Calculated properties

PBEsol+DMFT run on Fe3Al2B2(100) (Cmmm), slab thickness = 4.3 Å finished: largest lasting moment of a d shell in the paramagnet = 2.498 μB, largest instantaneous moment of a d shell = 2.688 μB
hybrid DFT (HSE06) run on AcOH(110) (F-43m), slab thickness = 4.1 Å finished: electron affinity = 0.92 eV
r2SCAN+D3(BJ) run on HfTiZr2Se2O10 (Cm) finished: formation energy = -2.48 eV/atom
HLE16 run on KLiPdCl6(11-20) (P312), slab thickness = 6.3 Å finished: electron affinity = 7.18 eV
MS-PBEl run on AgPSe (Pnma), (100) surface, 6.1 Å film finished: work function = 4.38 eV
DFT (r2SCAN) run on Ti3PdAl2 (Cmmm), indium incorporated on the palladium sublattice, sublattice concentration 1/6 finished: lattice constant a = 3.873 Å, lattice constant b = 11.86 Å, lattice constant c = 4.160 Å, mean distance from the doped site to its 12 nearest neighbours = 2.870 Å, change in volume per atom = 1.411 %
mTASK run on rock-salt MgSe, hafnium incorporated on the magnesium sublattice, sublattice concentration 1/16 finished: net spin moment of the cell = 1.994 μB, largest spin moment on one atom = 1.307 μB
TM run on SrAu4Zn6 (P-6m2) finished: density of states within about 0.4 eV of the Fermi level = 0.373 states/eV per atom
DFT (PBEsol) run on BaGaP2O8 (C2/m), sulfur incorporated on the phosphorus sublattice, sublattice concentration 1/8 (remark: doubtful: the cell isn't fully relaxed) finished: substitution energy = 1.09 eV
TPSS run on GeSe (R-3m), nanosheet, thickness of 3 layers finished: mean electron effective mass = 0.28 m_e
DFT (PBEsol) run on Zn5Se4Te (Imm2), neutral interstitial zinc, 30-atom supercell, referenced to the pure elements finished: formation energy = 2.45 eV
PET-OMAD-S+D3(BJ) (machine-learned potential) run on Sr3Al2As4 (C2/c) finished: volume = 25.2 Å³/atom
DFT (PBEsol) run on MnPt5As (P4/mmm) finished: lattice constant a = 3.922 Å, lattice constant c = 7.044 Å, density = 16.93 g/cm³, mean distance to the nearest neighbour = 2.589 Å, mean distance from As to its 8 nearest neighbours = 2.522 Å; vs measured: a = 3.931, c = 7.092 Å (tetragonal MgPt5As-type, 300 K, single crystal X-ray diffraction)
r2SCAN+D4 run on zinc-blende AlP (F-43m) finished: calculated band gap = 1.93 eV; vs measured: band gap 2.45 eV (300 K, indirect absorption edge)
RPA@r2SCAN run on AgAuLiPO4 (I-4) finished: formation energy = -1.47 eV/atom
r2SCAN+SOC run on La2Zn2CdGa2 (C2/m) finished: density of states within about 0.4 eV of the Fermi level = 0.533 states/eV per atom